First-principles data

* LiCrVF6 (P4_2nm, no. 102): r²SCAN+U density 3.71 g/cm^3
* ErTaO4 (P2/c): r2SCAN meta-GGA ΔHf -3.60 eV atom⁻¹
* Cs3NiO4 (I-42m, no. 121): r²SCAN+U magnetic moment 0.00 Bohr magnetons per atom
* K3Fe8F24 (C2, no. 5): r²SCAN+U+rVV10 density 3.08 g/cm^3, formation energy with respect to competing phases 67 meV/atom
* Si3O6N2 (Fmm2, no. 42): G0W0@r²SCAN smallest vertical quasi-particle gap at the G₀W₀ level with an r²SCAN reference 10.23 eV, lowest direct bandgap relative to the fundamental bandgap (one-shot GW from r2SCAN) 0.00 eV
* Rb2Tl5Br7 (Immm, no. 71): r²SCAN+rVV10 ΔHf -1.19 eV atom⁻¹
* RbVMoCl6 (P312, no. 149): r²SCAN+U+rVV10 density 2.86 g/cm^3, formation energy with respect to competing phases 22 meV/atom
* Co2O3 (C2/m, no. 12): r2SCAN meta-GGA mean atomic volume 9.6 Å3/atom
* BaAgNpN3 (Cmcm, no. 63): r2SCAN meta-GGA magnetic moment 0.00 Bohr magnetons per atom
* Tl2PbHfSe4 (C2/c, no. 15): r²SCAN+rVV10 ΔHf -0.95 eV atom⁻¹
* TlRu(SO4)2 (R-3, no. 148): r2SCAN meta-GGA density 4.96 g/cm^3, formation energy with respect to competing phases -31 meV/atom, cohesive energy (E_coh) 4.39 eV atom⁻¹
* NaFeF4 (Fdd2, no. 43): r2SCAN meta-GGA ΔHf -2.74 eV atom⁻¹
* CePO4 (P2_1/m, no. 11): r²SCAN+U mean atomic volume 13.1 Å3/atom [experiment: CePO4 (P21/c): volume 12.45 Å³/atom (diffraction)]
* CsPdBr3 (P63/mmc): r²SCAN+rVV10 energy difference ΔE = E(AFM) − E(FM) with both states in the same structure -65.0 meV per magnetic atom, change in E_AFM − EFM per 1% volume expansion 4.43 meV per magnetic atom, volume expansion with ferromagnetically aligned spins relative to antiferromagnetically aligned spins 2.09 %, ratio of local moment magnitudes in the ferromagnetic state to those in the antiferromagnetic state 1.07, percentage loss of antiferromagnetic stabilisation energy (vs FM) under 1% tensile volumetric strain 6.8 %, E(FM) − E(AFM) with both orders on one fixed structure 65 meV per magnetic atom
* NaTl2InF6 (Fm-3m, no. 225): HSE06 hybrid DFT computed VBM–CBM gap 5.60 eV
* TiCo2Si2 (I4/mmm, no. 139): r2SCAN meta-GGA bulk modulus B0 196 GPa
* V3Fe2Ge3B (P6_3/mcm, no. 193): DFT (PBEsol) ΔHf -0.39 eV atom⁻¹
* PbSnS3 (Pnma): r²SCAN+rVV10 density 5.96 g/cm^3, formation energy with respect to competing phases -17 meV/atom, cohesive energy (E_coh) 3.76 eV atom⁻¹ [experiment: density 6.01 g/cm³ (orthorhombic, calculated from X-ray cell)]
* Na8UP (P4/nmm, no. 129): r2SCAN meta-GGA mean atomic volume 35.2 Å3/atom
* Gd2FeI2 (P-3m1, no. 164): r²SCAN+rVV10 (remark: the magnetic order is undecided) magnetic moment 0.00 Bohr magnetons per atom
* K2Co4As2Cl (Cmmm): r²SCAN+rVV10 (remark: the magnetic order is undecided) magnetic moment 0.63 Bohr magnetons per atom
* Cs4PdIBr (I2_12_12_1, no. 24): r²SCAN+rVV10 density 4.46 g/cm^3, formation energy with respect to competing phases 43 meV/atom, cohesive energy (E_coh) 2.56 eV atom⁻¹
* CsCu2Sb (I4_1/amd, no. 141): HSEsol magnetic moment 0.00 Bohr magnetons per atom
* NaCu4Se4 (P4/mmm, no. 123): r²SCAN+rVV10 mean atomic volume 20.6 Å3/atom
* BaSn4AsTe4 (R-3m): r2SCAN meta-GGA ΔHf -0.50 eV atom⁻¹
* W3N5H3 (R3m, no. 160): r2SCAN meta-GGA ΔHf -0.46 eV atom⁻¹
* simple cubic Sb: DFT (PBE) mean atomic volume 30.1 Å3/atom [experiment: volume 31.55 Å³/atom (diffraction)]
* NaZn(CO3)(OH) (Pc, no. 7): r²SCAN+rVV10 computed VBM–CBM gap 4.26 eV
* LuCuTeSe (P3m1): HSE06 hybrid DFT computed Eg (direct) 2.62 eV
* ordered KTe0.5Se0.5 (P3m1, no. 156): r²SCAN+rVV10 computed VBM–CBM gap 0.51 eV
* EuRu4B4 (P4_2/n, no. 86): DFT (PBE) density 8.78 g/cm^3, cohesive energy (E_coh) 6.40 eV atom⁻¹, total DOS at the Fermi energy 0.92 per eV per atom
* VO2F (Cc, no. 9): r²SCAN+U mean atomic volume 12.2 Å3/atom